Sn3Ni2Cu4Sb3 (#155) was studied in DFT-PBEsol (remark: without LO-TO splitting), where its top zone-centre optical mode equals 249 cm^-1.
TaVCB (#187) was studied in DFT-r2SCAN, where its resistivity ρ at 300 K equals 16.2 μΩ·cm.
Within PBE0+SOC, FrBaF3 (R3c) is found to have a calculated minimum direct energy gap of 7.809 eV.
CdCa3F8 (#221) was studied in vdW-DF-cx, where its cell volume per atom equals 13.4 A^3/atom.
Within LDA (VWN), SnCaBa2Te4 (#10) (in the Sr2CaSnTe4 lattice) is found to have a calculated band-gap energy of 1.08 eV.
TlK2AsBr6 (#146) was studied in DFT (LDA), where its formation energy equals -1.36 eV atom⁻¹.
V2SrO6 (#12) (4 GPa) was studied in optB88-vdW, where its cell volume per atom equals 12.6 A^3/atom. Experiment gives V2SrO6 (Pnma) at ambient pressure a volume of 12.49 Å³/atom (diffraction).
y-Y2Si2O7 was studied in DFT-PBEsol, where its formation energy equals -3.30 eV atom⁻¹.
Within DFT-PBEsol, ordered In0.2Ga0.8N (#44) is found to have a vt (polycrystal) of 3.792 km s⁻¹ and a ΘD (elastic) of 547.6 K.
Within DFT-PBEsol, SnGdN (#129) (0.5 GPa) is found to have a magnetic moment per atom of 2.20 μ_B/atom.
V2ScN3 (#71) was studied in DFT-r2SCAN, where its calculated density equals 5.555 g/cm3, its average distance from each atom to its closest neighbor equals 2.058 Å, its unit-cell parameter a equals 2.959 Å, its lattice parameter b equals 4.222 Å, its c-axis length equals 9.038 Å and its average V-site bond length (6 nearest neighbors) equals 2.097 Å.
PbZrSrO5 (#2) was studied in DFT-r2SCAN, where its electron effective mass equals 0.43 m_0.
Within PBEsol+D4, Al2NP (#115) is found to have a minimum optical phonon frequency ω_min at the Γ point (imaginary modes negative) of 105.9 cm^-1, a mean clamped-ion dielectric constant of 7.556, a mean long-wavelength refractive index of 2.749 and a birefringence Δn (ne − no) of 0.110.
Within DFT-r2SCAN, Pd9Al2Cd (P-3m1) is found to have an electronic DOS in a window of about ±0.4 eV centered on the Fermi energy of 0.765 states/eV per atom.
HgBeGeS4 (#82) (in the BeHgGeSe4 lattice) was studied in DFT-HSE06, where its calculated band-gap energy equals 2.14 eV.
Within DFT (LDA), Pd3Al (Pm-3m) (on the lattice of Pd3In) is found to have an electronic DOS in a window of about ±0.2 eV centered on the Fermi energy of 0.860 states/eV per atom and a Fermi-surface average of vF of 3.307 10⁵ m/s.
Zn6S3TeSe2 (#5) was studied in PET-OMat-S (machine-learned potential), where its formation energy equals -0.69 eV atom⁻¹.
Within DFT-PBEsol, TlY2CsSe4 (#187) (ε_[0001] = +0.5%, uniaxial) is found to have a cell volume per atom of 29.5 A^3/atom.
Within PBEsol+DMFT, RuGe (Pm-3m) is found to have a maximum PM-phase persistent d-shell moment of 0.000 μ_B, a max. d-shell μ_inst of 1.444 μ_B and a mass enhancement m*/m of 1.087.
Within DFT-HSE06, Mo2VZr2 (#166) is found to have a minimum optical phonon frequency ω_min at the Γ point (imaginary modes negative) of 140.7 cm^-1.
Within SevenNet-0 (machine-learned potential), Nb2ZrSi2C5 (#156) (remark: doubtful: the cell is unstable against strain in DFT) is found to have a shear modulus (VRH average) of 49.77 GPa, a Hill-averaged Young's modulus of 137.9 GPa, a C11 of 279.4 GPa, a C12 of 137.3 GPa, a C13 of 157.6 GPa and a C33 of 357.2 GPa.
BiNiIn2AgSb (#5) was studied in DFT (LDA), where its electronic DOS in a window of about ±0.2 eV centered on the Fermi energy equals 0.490 states/eV per atom.
PbSe (P21/m) (at 1.5 GPa) was studied in DFT-PBEsol, where its cell volume per atom equals 29.8 A^3/atom. Measurements on PbSe (Fm-3m) at ambient pressure find a volume of 28.71 Å³/atom (diffraction).
Mg3InSc4Ni2 (Amm2) was studied in HSE12s, where its electronic DOS in a window of about ±0.4 eV centered on the Fermi energy equals 0.400 states/eV per atom.
Within MVS, SrBi2O6 (P-31m) (at 3 GPa) is found to have a calculated minimum direct energy gap of 2.696 eV.
Within SevenNet-0 (machine-learned potential), SrCO3 (R3m) (remark: without LO-TO splitting) is found to have a top zone-centre optical mode of 1379 cm^-1. In the lab, SrCO3 (Pnma) shows a highest zone-centre phonon of 1546 cm⁻¹ (298 K, Raman spectroscopy).
Within N12, Ag2SiTe3 (#8) is found to have a cell volume per atom of 29.8 A^3/atom.
MgTiF6 (Fm-3m) was studied in SevenNet-0+D3(BJ) (machine-learned potential), where its formation energy equals -3.45 eV atom⁻¹.
Within DFT-HSE06, AlGaNP (#160) (4 GPa) is found to have a cell volume per atom of 15.0 A^3/atom.
Within MS-PBEl, Ga3InN2As2 (#156) is found to have a cell volume per atom of 18.0 A^3/atom.
Within vdW-DF, Ga2Ir2La (#139) is found to have an electronic DOS in a window of about ±0.2 eV centered on the Fermi energy of 0.504 states/eV per atom.
Al2Ag2La (#139) (+3% strain along the [110] axis, no transverse cell relaxation) was studied in r2SCAN+D3(BJ)+SOC, where its electronic DOS in a window of about ±0.2 eV centered on the Fermi energy equals 0.543 states/eV per atom, its strain energy per atom equals 6.499 meV/atom and its uniaxial tensile stress (negative in compression) equals 3.179 GPa.